{"formula": "Ba₂N₂H", "sg": "C2/c", "case": "-2% biaxial strain in the (001) plane", "xc": "DFT (PBEsol)", "electronic density of states near the Fermi level (within about 0.2 eV) [states/eV per atom]": 0.370, "E(ε) − E(0) [meV/atom]": 2.840, "average in-plane stress (σxx + σyy)/2 (tensile > 0) [GPa]": -1.284}
{"formula": "Ca₃Se₂Te", "sg": "P-3m1", "xc": "DFT (r2SCAN)", "density [g/cc]": 3.973, "avg. NN distance rNN [Å]": 3.024, "lattice constant a [Å]": 4.303, "cell length c [Å]": 10.57, "mean distance between the calcium site and the 6 closest atoms [Å]": 3.048}
{"formula": "V₃Ta₂HfN₆", "sg": "P-6m2", "xc": "DFT (PBEsol)", "lowest q = 0 optical phonon frequency ν_opt (minus sign if imaginary) [cm-1]": 71.53, "phonon-limited in-plane resistivity ρab at 300 K [μΩ cm]": 23.56, "electron-phonon coupling constant λ": 0.280, "mean free path le of conduction electrons at 300 K [nm]": 6.534}
{"formula": "SnAgSc₂", "sg": "Fm-3m", "xc": "r2SCAN-L", "formation energy from the elements [eV per atom]": -0.44}
{"formula": "SnScTe", "sg": "P4/nmm", "case": "at 2 GPa", "xc": "DFT (r2SCAN)", "lowest q = 0 optical phonon frequency ν_opt (minus sign if imaginary) [cm-1]": 43.81}
{"formula": "SnZr₂", "sg": "P6₃/mmc", "xc": "DFT (PBEsol)", "mean atomic volume [Å³ per atom]": 21.4}
{"formula": "AlGa₂InAs₄", "sg": "Pmm2", "case": "+1.6% biaxial strain in the (001) plane, other dimensions held", "xc": "DFT (r2SCAN)", "remark": "without LO-TO splitting", "highest optical phonon frequency at Γ [cm-1]": 359}
{"formula": "GaZnSrBa", "sg": "R3m", "xc": "PET-OMat-S (machine-learned potential)", "GH [GPa]": 4.06, "Young's modulus (Voigt–Reuss–Hill average) [GPa]": 11.38, "elastic tensor component C11 [GPa]": 33.07, "elastic tensor component C12 [GPa]": 12.29, "elastic tensor component C13 [GPa]": 15.78, "elastic tensor component C33 [GPa]": 21.69}
{"formula": "CsCl₃", "sg": "R-3m", "xc": "hybrid DFT (HSE06)", "mean atomic volume [Å³ per atom]": 50.3}
{"formula": "Ag₂PbSe₂", "sg": "P-3m1", "xc": "DFT (PBEsol)", "lowest q = 0 optical phonon frequency ν_opt (minus sign if imaginary) [cm-1]": 51.53}
{"formula": "β-Lu₂Si₂O₇", "xc": "r2SCAN+rVV10", "mean atomic volume [Å³ per atom]": 12.4, "measured": "volume 12.51 Å³/atom (293 K, diffraction)"}
{"formula": "Au₂Nb₃", "sg": "I4/mmm", "xc": "r2SCAN-L", "electronic density of states near the Fermi level (within about 0.2 eV) [states/eV per atom]": 0.702}
{"formula": "zinc-blende ZnS", "sg": "F-43m", "xc": "PBEsol+D3(BJ)", "mean atomic volume [Å³ per atom]": 18.7, "measured": "volume 19.78 Å³/atom (diffraction)"}
{"formula": "AlIn₃Sb₂As₂", "sg": "C2", "case": "at 1.5 GPa", "xc": "DFT (PBEsol)", "mean atomic volume [Å³ per atom]": 28.9}
{"formula": "stannite SnHgCu₂Se₄", "xc": "DFT (r2SCAN)", "remark": "doubtful", "directionally averaged lattice thermal conductivity κL at 300 K [W/m·K]": 1.882, "phonon thermal conductivity κph in the plane normal to c at 300 K [W/m·K]": 2.033, "lattice thermal conductivity κL along c at 300 K [W/m·K]": 1.579, "directionally averaged lattice thermal conductivity at 300 K without isotope scattering [W/m·K]": 1.893}
{"formula": "Na7BiO6", "sg": "R3", "xc": "MACE-MPA-0 (machine-learned potential)", "bulk elastic modulus [GPa]": 56}
{"formula": "SnAgLa", "sg": "P6₃mc", "xc": "PET-MAD-S 1.6 (machine-learned potential)", "lowest q = 0 optical phonon frequency ν_opt (minus sign if imaginary) [cm-1]": 66.79}
{"formula": "SnIn₄", "sg": "C2/m", "xc": "DFT (r2SCAN)", "mean atomic volume [Å³ per atom]": 26.6}
{"formula": "Ga₂MnS₂O₂", "sg": "C2", "xc": "hybrid DFT (HSE06)", "remark": "not the ground state", "magnetic moment [μ_B/atom]": 0.71}
{"formula": "YTiSi", "sg": "P4/nmm", "xc": "DFT (PBEsol)", "mean atomic volume [Å³ per atom]": 20.0}
{"formula": "CdPd₂V", "sg": "Cmmm", "xc": "HSEsol", "theoretical bandgap energy [eV]": 0.00}
{"formula": "CoFe₂Si", "sg": "I-4m2", "xc": "PBEsol+DMFT", "largest screened d-shell local moment in the paramagnetic phase [μ_B]": 2.421, "max. instantaneous d moment [μ_B]": 2.661}
{"formula": "MoHgO₄", "sg": "C2/c", "case": "+0.8% uniaxial strain along [100]", "xc": "PET-OMat-S (machine-learned potential)", "mean atomic volume [Å³ per atom]": 14.7, "measured": "unstrained MoHgO4 (C2/c): volume 13.58 Å³/atom (diffraction)"}
{"formula": "MgSiAs₂", "sg": "Pna2₁", "xc": "hybrid DFT (HSE06)", "lowest q = 0 optical phonon frequency ν_opt (minus sign if imaginary) [cm-1]": 65.35}
{"formula": "InPd₃", "sg": "Pm-3m", "case": "+1% uniaxial strain along [001]", "xc": "DFT (LDA)", "remark": "without LO-TO splitting", "highest optical phonon frequency at Γ [cm-1]": 213}
{"formula": "Cu₃Ir₂Pt", "sg": "P-6m2", "xc": "hybrid DFT (HSE06)", "theoretical bandgap energy [eV]": 0.00}
{"formula": "Zn₇S₄Te₃", "sg": "R3m", "xc": "PET-OMat-S (machine-learned potential)", "remark": "without LO-TO splitting", "highest optical phonon frequency at Γ [cm-1]": 314}
{"formula": "Ta₂Mg₂O₇", "sg": "Fd-3m", "xc": "SevenNet-l3i5 (machine-learned potential)", "lowest q = 0 optical phonon frequency ν_opt (minus sign if imaginary) [cm-1]": -119.8}
{"formula": "Mo₂LaSi₂C", "sg": "P4/mmm", "xc": "DFT (r2SCAN)", "electronic density of states near the Fermi level (within about 0.2 eV) [states/eV per atom]": 0.442, "GH [GPa]": 108.8, "Young's modulus (Voigt–Reuss–Hill average) [GPa]": 270.0, "elastic tensor component C11 [GPa]": 388.7, "elastic tensor component C12 [GPa]": 91.42, "elastic tensor component C13 [GPa]": 81.53}
{"formula": "CoPdFe₂Mn₂", "sg": "P2/m", "xc": "DFT (PBEsol)", "remark": "doubtful", "longitudinal sound velocity vl (polycrystalline) [km s⁻¹]": 5.843, "S-wave velocity of the polycrystalline material [km s⁻¹]": 3.734, "Debye temperature ΘD from the average sound velocity [K]": 548.8}
{"formula": "Cs₂H₂FI₃", "sg": "Fmm2", "xc": "DFT (LDA)", "reciprocal of the direction-averaged inverse hole effective mass [m_0]": 0.647}
{"formula": "SnNi₃N", "sg": "Pm-3m", "case": "+3% biaxial strain in the (111) plane", "xc": "HISS", "remark": "without LO-TO splitting", "highest optical phonon frequency at Γ [cm-1]": 546}